First-principles data

Crystal; Symmetry; Case; Theory; Remark; Result; observed
intermetallic MnAuZn2; I-4m2, No. 119; -; r²SCAN; -; "density of electronic states g(E) within roughly 0.2 eV on either side of the Fermi level 0.349 states/eV per atom; mean magnitude of the group velocity on the Fermi surface 7.929 10⁵ m/s; spin polarization around the Fermi energy -25.19 %; maximum site-projected spin moment 4.071 μ_B"; -
Ag4SiSe4; Cm, No. 8; -; HISS; -; theoretical Eg^dir 1.758 eV; -
In3GaSe4; Pm; sheet, 2 layers; rev-vdW-DF2; -; electron effective mass m* 0.14 m0; -
intermetallic Zr2Ni2Ag; P4/mbm, No. 127; -; EAM (force field); -; "elastic constant C44 82.92 GPa; νH 0.379; longitudinal acoustic velocity (polycrystalline average) 4.710 km/s; polycrystalline shear wave velocity 2.077 km/s; ΘD (elastic) 273.6 K"; -
C38-type MnAlGe; -; -; TM; -; "density of electronic states g(E) within roughly 0.4 eV on either side of the Fermi level 0.379 states/eV per atom; spin polarization around the Fermi energy 5.77 %; maximum site-projected spin moment 2.137 μ_B"; ordered moment = 1.4 μB (powder, for Mn, neutron diffraction)
intermetallic CsKPb2Bi2; Cm, No. 8; substitutional tin on the bismuth site, 1 in every 12 substituted; r²SCAN; doubtful: a label or description may not fit the structure that was computed; a-axis lattice constant 12.26 angstrom; -
Ta4VGe3; I4/mcm; -; PBEsol; -; "density of electronic states g(E) within roughly 0.4 eV on either side of the Fermi level 0.552 states/eV per atom; Hill shear modulus 111.3 GPa; polycrystalline Young's modulus (Hill) 284.0 GPa; elastic constant C11 388.9 GPa; elastic constant C12 152.1 GPa; elastic constant C13 112.5 GPa"; -
Co5Pt2; C2/m; -; PBEsol; -; cell volume per atom 11.9 Å³/atom; -
CaSb (calcium antimonide); P-62m, No. 189; neutral calcium monovacancy (site 2 of 2), 36-atom simulation cell; HSE06; -; theoretical HOMO-LUMO gap 0.000 eV; -
Ga7P3Sb4; Cm, No. 8; neutral gallium monovacancy (site 7 of 7), 42-atom simulation cell; r²SCAN; -; "mean outward relaxation of the nearest neighbours around the defect -0.360 angstrom; maximum change in position of a host atom 0.380 angstrom"; -
La5GaTe8 (lanthanum gallium telluride); I-4, No. 82; neutral lanthanum monovacancy (site 2 of 2), 28-site supercell, all Δμ = 0 relative to the elemental phases; r²SCAN; -; defect formation energy 5.58 eV; -
L21 Co2FeAl; -; -; optB88-vdW; -; "density of electronic states g(E) within roughly 0.4 eV on either side of the Fermi level 0.504 states/eV per atom; spin polarization around the Fermi energy -16.68 %; maximum site-projected spin moment 2.690 μ_B"; CoFe0.5Al0.5 (Pm-3m): ordered moment = 2.68 μB (film, 10 nm, for Fe, 300 K, XMCD sum rules)
intermetallic Au2CuSn3; P21/m, No. 11; -; HISS; -; density of electronic states g(E) within roughly 0.4 eV on either side of the Fermi level 0.296 states/eV per atom; -
Ga5AlN5P; Cm, No. 8; neutral antisite phosphorus on the nitrogen sublattice (site 5 of 5), 36-atom simulation cell; GW (G₀W₀@r2SCAN); -; "theoretical largest gap near EF 1.381 eV; theoretical HOMO-LUMO gap 1.381 eV"; -
Pb7SnS6Se2; P-1, No. 2; substitutional germanium on the lead site (next to 5 S and 1 Se), 1 in every 14 substituted; HSE06; doubtful: it includes the strain energy of another functional's geometry; substitution energy 0.90 eV; -
Ga6PAs5; C2, No. 5; -; PET-OMat-S (machine-learned potential); -; cell volume per atom 23.3 Å³/atom; -
Pt2AuAg3; P-3m1; (0001) surface, 21.2 Å film; vdW-DF-cx; -; E_vac − EF 4.91 eV; -
stannite-type Cu2HgSnTe4; -; substitutional zinc on the mercury site, 1 in every 4 substituted; B3LYP; -; "theoretical largest gap near EF 0.607 eV; theoretical HOMO-LUMO gap 0.607 eV"; -
Mg6RhIn2; P31m; neutral Rh-on-In antisite, 54-atom cell, from the pure elements; HSE06; doubtful: it includes the strain energy of another functional's geometry; defect formation energy -0.62 eV; -
Sr3CuSn3; P-1; neutral Sn vacancy (next to 3 Cu), 28-atom cell; optB88-vdW; -; density of electronic states g(E) within roughly 0.4 eV on either side of the Fermi level 0.367 states/eV per atom; -
Pb4S3Se; Cmmm; neutral Se-on-Pb antisite (site 3 of 4), 32-atom cell, from the pure elements; SevenNet-l3i5 (machine-learned potential); -; defect formation energy 1.91 eV; -
Ba2CaLa3Ge3Sn3; C2, No. 5; -; r²SCAN; -; "density of electronic states g(E) within roughly 0.4 eV on either side of the Fermi level 0.676 states/eV per atom; E_mix (ref. CaLaGeSn and BaLaGeSn, both Amm2) 14.28 meV atom⁻¹"; -
intermetallic SrAgGa6; P4/mmm, No. 123; -; rMS-RPBEl; -; density of electronic states g(E) within roughly 0.4 eV on either side of the Fermi level 0.275 states/eV per atom; -
RuO2 (ruthenium oxide); C2/m, No. 12; -; HSE06; -; theoretical bandgap 0.00 eV; RuO2 (P42/mnm): band gap = 0 eV (a metal, no gap)